Calculated properties

Experiment gives RhSe2 (Pa-3) a volume of 17.84 Å³/atom (diffraction). When pyrite-type RhSe<sub>2</sub> is calculated with LDA, the volume is 17.5 Å³ per atom.
Measurements on ZnS (F-43m) find a volume of 20.51 Å³/atom (diffraction). When sphalerite (ZnS) is calculated with HSEsol, the volume is 19.3 Å³ per atom.